Computed values

| compound | symmetry | system | functional | remark | result | measured |
|---|---|---|---|---|---|---|
| Cs2CdO2 | I4/mmm | - | HSE06 hybrid DFT | - | density 4.688 g/cm³; mean distance to the nearest neighbour 2.355 Å; lattice constant a 4.437 Å; lattice constant c 14.76 Å; mean distance from the Cs site to its 5 nearest neighbours 3.130 Å | - |
| Sr2OsRuFe2Si4 | C222 | - | r2SCAN+rVV10 | not the ground state | volume 17.4 Å³/atom | - |
| LiSr2AgO4 | P4/mmm | -3% uniaxial strain along [001] | r2SCAN meta-GGA | - | energy relative to the unstrained cell 6.526 meV/atom; uniaxial stress, positive in tension -5.100 GPa | - |
| ordered Hg0.5Zn0.5S0.5Se0.5 | P63mc | - | DFT-LDA | - | shear modulus (Hill average) 16.81 GPa; Young's modulus (Hill average) 46.67 GPa; elastic constant C11 91.26 GPa; elastic constant C12 60.29 GPa; elastic constant C13 52.73 GPa | - |
| Al5PBi2Sb2 | R3m | - | HSE06 hybrid DFT | - | calculated smallest direct gap 0.416 eV | - |
| ordered FrAuSe0.75S0.25 | Imm2 | P = 4.5 GPa | r2SCAN meta-GGA | - | calculated smallest direct gap 2.256 eV | - |
| Li2LuYSe4 | P2/m | - | GGA-PBEsol | - | lowest optical phonon at the zone centre (negative if imaginary) 60.95 cm⁻¹; mean electronic relative permittivity 7.200; long-wavelength refractive index (mean over directions) 2.683 | - |
| rutile (TiO2) | - | P = 2.5 GPa | MS-PBEl | - | volume 10.6 Å³/atom | TiO2 (P42/mnm) at ambient pressure: volume = 10.41 Å³/atom (diffraction) |
| TaNb2VN4 | P3m1 | - | PET-MAD-S 1.6 (machine-learned potential) | - | volume 10.3 Å³/atom | - |
| Cd3Mg3S2Se4 | P3m1 | - | r2SCAN meta-GGA | - | formation energy -1.15 eV/atom | - |
| 1T-VS2 | P-3m1 | [11-20] axis strained uniaxially by +2.4% | r2SCAN+D3(BJ)+SOC | - | net magnetic moment 0.33 μB/atom | - |
| YScIn2N4 | C2/m | - | WC | - | calculated band gap 1.81 eV | - |
| Mg4NiRh | Cmmm | (010) in-plane biaxial strain of -2% | r2SCAN meta-GGA | - | volume 16.3 Å³/atom | - |
| Pt3TeS5 | Cm | [010] axis strained uniaxially by +3% | rVV10 | - | lowest optical phonon at the zone centre (negative if imaginary) 56.77 cm⁻¹ | - |
| ordered TaAs0.25P0.75 | Cm | - | r2SCAN+SOC | - | formation energy -0.92 eV/atom | - |
| TeAsI | P3m1 | - | r2SCAN+D3(BJ) | - | calculated band gap 1.18 eV | - |
| ordered Mn2RuAl0.5Ga2.5 | I4mm | - | r2SCAN meta-GGA | not the ground state; doubtful: the cell and its end members may not have kept one structure | energy of mixing from Mn2RuAl3 and Mn2RuGa3 in the P4/mmm structure -6.582 meV/atom | - |
| Ag2ScGaSSe3 | P1 | - | HSE06 hybrid DFT | doubtful | hole mass (harmonic mean over directions) 1.029 m_e | - |
| In3Al2GaSb6 | C2/m | - | r2SCAN meta-GGA | - | density of states within about 0.4 eV of the Fermi level 0.523 states/eV per atom; shear modulus (Hill average) 20.99 GPa; Young's modulus (Hill average) 56.30 GPa; Poisson's ratio (Hill average) 0.341; longitudinal speed of sound in a polycrystal 3.683 km/s; transverse speed of sound in a polycrystal 1.809 km/s | - |
| KSe8 | I-4m2 | - | r2SCAN meta-GGA | doubtful: it relaxed to a cell whose proportions differ from the given one's by over 8% | density of states within about 0.2 eV of the Fermi level 0.429 states/eV per atom | - |
| TiAl5 | C2/m | - | MS2 | - | density of states within about 0.2 eV of the Fermi level 0.642 states/eV per atom | - |
| Si5C3Ge2 | I-4m2 | (001) in-plane biaxial strain of -1.6% | HSE06 hybrid DFT | - | calculated band gap 0.00 eV | - |
| MgPb3S4 | P3m1 | - | HSE06 hybrid DFT | - | formation energy -0.66 eV/atom | - |
| Au3SnBi2 | Fmmm | - | HISS | - | density of states within about 0.4 eV of the Fermi level 0.377 states/eV per atom | - |